## tetragonal ZrSc₄Zn in P4/mmm
DFT-PBEsol results
ρ(300 K): 74.2 micro-ohm cm

## cubic silver tetracyanoborate in P4̄3m, ε_[111] = +0.75%, uniaxial
DFT-PBEsol results
wavenumber of the lowest-lying optical phonon at the Brillouin zone centre (negative if imaginary): 54.90 cm-1
⟨ε_∞⟩: 2.629
long-wavelength refractive index n_∞ averaged over polarisation directions: 1.621
Δn (n_e − n_o): 0.006

## monoclinic CdAg₂SiSe₂Te₂ in C2
mBJ results
m_e*: 0.17 mₑ

## MgScAuPt in P4mm
DFT-r2SCAN results
average volume per atom: 17.7 Å³/atom

## tetragonal AlInScZr in I4/mmm
PET-MAD-S 1.6 (machine-learned potential) results
average volume per atom: 20.6 Å³/atom

## Y2AuGe in Amm2
DFT-PBEsol results
speed of sound (shear waves, polycrystal): 2.390 km/s
θ_D from elastic constants: 278.8 K

## Ti3PtSe8 in P-3m1, on the lattice of Hf3PtSe8
BEEF-vdW results
remark: doubtful: the gap is so narrow that the bands may be crossed or inverted
calculated minimum vertical band gap: 0.243 eV

## orthorhombic Mn₂ZrB₄ in Imm2
WC results
mean density of states in a window of roughly ±0.4 eV centred on E_F: 0.504 states/eV per atom
near-E_F spin polarization: 25.33 %
maximum site-projected spin moment: 2.025 μ_B

## Cu2AuZn3 in P4/mmm, on the lattice of Pt2AuZn3
DFT-PBEsol results
mean density of states in a window of roughly ±0.2 eV centred on E_F: 0.263 states/eV per atom
free-carrier plasma energy averaged over all directions: 8.412 eV
Drude ħω_p (ab-plane component): 8.611 eV
Drude plasma frequency for light polarized along c: 8.000 eV
product of resistivity and electron mean free path, averaged over directions: 8.544 10⁻¹⁶ Ω m²
basal-plane resistivity scaling figure of merit (ρ_0λ): 7.944 10⁻¹⁶ Ω m²

## cubic ordered GaSb₀.₇₅P₀.₂₅ in P4̄3m
DFT-PBEsol results
mean density of states in a window of roughly ±0.4 eV centred on E_F: 0.061 states/eV per atom
GaP–GaSb mixing energy (F4̄3m endmembers as reference): 48.40 meV per atom

## trigonal ZrSSe in P3m1
MS2 results
calculated energy band gap: 0.89 eV
experimental value: ZrSSe (alloy, P-3m1): band gap = 1.32 eV (optical absorption)

## cubic NiIrV₆ in Pm3̄
DFT (LDA) results
average volume per atom: 12.4 Å³/atom

## rhombohedral PtTi₄ in R3̄m
DFT-r2SCAN results
wavenumber of the lowest-lying optical phonon at the Brillouin zone centre (negative if imaginary): 143.6 cm-1

## tetragonal Cu₂AgPd₃ in P4/mmm
DFT-HSE06 results
E_form: -0.18 eV per atom

## monoclinic ordered PbSnSeTe₀.₅S₀.₅ in Cm, ε_[010] = -1.6%, uniaxial
DFT-HSE06 results
remark: doubtful: the cells may differ in a second way, such as a distortion that only some of them made, so their differences needn't come from the stated change
unit cell dimension a: 14.47 angstrom
c-axis length: 7.627 angstrom
calculated density: 6.953 g/cm^3
mean nearest-neighbour distance: 2.900 angstrom
d_min(Te–first shell): 3.017 angstrom
maximum distance from Te to its first-shell neighbors: 3.317 angstrom

## tetragonal Ag₄Sc₃Y in P4/mmm
DFT-PBEsol results
bulk modulus K: 87 GPa

## ilmenite-type calcium metastannate, ε_[112̄0] = -1%, uniaxial
r2SCAN+D3(BJ)-ATM results
calculated energy band gap: 3.86 eV
experimental value: unstrained CaSnO3 (R-3): band gap = 4.4 eV (powder, optical absorption)

## YNi2GeP in I4mm
PET-OMat-S (machine-learned potential) results
E_form: -0.87 eV per atom

## orthorhombic PdV₂ in Fmmm
rSCAN results
remark: doubtful: it includes the strain energy of another functional's geometry
relative total energy (P4/nmm phase taken as zero): 38.96 meV per atom

## trigonal TiSnS₂Se₂ in P3m1
r2SCAN+rVV10 results
remark: doubtful: the gap is so narrow that the bands may be inverted
hole conductivity effective mass (directional harmonic mean): 0.194 mₑ

## monoclinic TiW₂Ta₂ in C2/m
PBEsol+DMFT results
largest screened d-shell local moment in the paramagnetic phase: 0.188 μ_B
largest instantaneous d-shell magnetic moment: 1.607 μ_B
quasiparticle mass enhancement factor m*/m_b: 1.063

## hexagonal MgBa₃O₄ in P6₃/mmc
AM05 results
hole conductivity effective mass (directional harmonic mean): 0.563 mₑ

## HfZr2Ti3N6 in C2/m
PET-OMat-S (machine-learned potential) results
speed of sound (shear waves, polycrystal): 4.314 km/s
θ_D from elastic constants: 645.3 K

## tetragonal SnIn₂S in I4̄2d, in the In₂SnSe lattice
DFT-r2SCAN results
calculated energy band gap: 0.00 eV